Computed values

We ran HSE06@PBE on AlBNP in P$\bar{6}$m2, hexagonal (+3% shear strain between [1-100] and [11-20]) and found that its computed E$_{g}$^dir is 1.640 eV. We ran DFT-PBE on ordered Hf$_{0.4}$Zr$_{0.6}$O$_{2}$ in R$\bar{3}$m, rhombohedral (at 4 GPa) and found that its a-axis lattice constant is 3.587 Å, its unit-cell edge length c is 43.93 Å, its density ρ is 8.046 g/cm³, its ⟨d$_{NN}$⟩ is 2.189 Å, its shortest O–neighbor distance in the first coordination shell is 2.177 Å and its maximum distance from O to its first-shell neighbors is 2.215 Å. When ordered Ge$_{0.75}$Si$_{0.25}$ in P3m1, trigonal (-0.75% biaxial strain in the (0001) plane) is calculated with DFT-PBE, the average volume per atom is 22.8 A^3/atom. We ran rVV10 on TiFeTe$_{4}$ in P2/m, monoclinic and found that its a-axis lattice constant is 6.392 Å, its cell length b is 3.844 Å, its unit-cell edge length c is 6.452 Å, its density ρ is 6.434 g/cm³, its ⟨d$_{NN}$⟩ is 2.686 Å and its conventional unit-cell parameter β is 90.74 °. When MoTaV<sub>2</sub>P<sub>4</sub> in P-6m2 is calculated with DFT-PBE, the electronic DOS in a window of about ±0.4 eV centered on the Fermi energy is 0.417 states/eV per atom. We ran PET-OMat-S (machine-learned potential) on PbGeSi$_{4}$N$_{8}$ in Pm, monoclinic and found that its bulk modulus B is 154 GPa. When diindium pentatelluride in I4/m, tetragonal is calculated with DFT-PBEsol, the average volume per atom is 33.2 A^3/atom. In the lab, In2Te5 (C2/c) shows a volume of 35.19 Å³/atom (diffraction). We ran DFT-PBE on 4H-SiC in P63mc (+1.5% biaxial strain in the (0001) plane) and found that its average volume per atom is 10.8 A^3/atom. As measured, unstrained SiC (51-layer polytype, R3m) has a volume of 10.34 Å³/atom (diffraction). When cubic perovskite PbSnO3 in Pm-3m (at 9 GPa) is calculated with DFT-PBEsol, the electron effective mass m* is 0.26 m_0. We ran DFT-PBEsol on antipolar orthorhombic hafnium oxide and found that its maximum distance from O to its first-shell neighbors is 2.207 Å. We ran HSE06@PBE on La$_{2}$PbHfO$_{6}$ in R$\bar{3}$, rhombohedral and found that its computed E$_{gap}$ is 3.57 eV. When AlB2N3 in Cm (at 2 GPa) is calculated with rev-vdW-DF2, the maximum distance from Al to its first-shell neighbors is 1.983 Å and the ΔV/V is -2.599 %. When GaAlAsSb in P3m1, trigonal (-0.5% biaxial strain in the (0001) plane) is calculated with PET-MAD-S 1.6 (machine-learned potential) (remark: without LO-TO splitting), the maximum zone-center phonon frequency (no LO-TO splitting) is 358 cm^-1. We ran DFT-r2SCAN on Ru5Cu2Al7 in P4/mmm (+0.8% biaxial strain in the (001) plane) and found that its ε$_{⊥}$ (normal to the (001) plane) is -0.593 %. When TaCo$_{2}$ in Fd$\bar{3}$m, cubic (-1% biaxial strain in the (111) plane) is calculated with DFT-PBEsol, the computed E$_{gap}$ is 0.00 eV. We ran DFT (LDA) on Cd2HgS2Se in Cm (remark: without LO-TO splitting) and found that its maximum zone-center phonon frequency (no LO-TO splitting) is 295 cm^-1.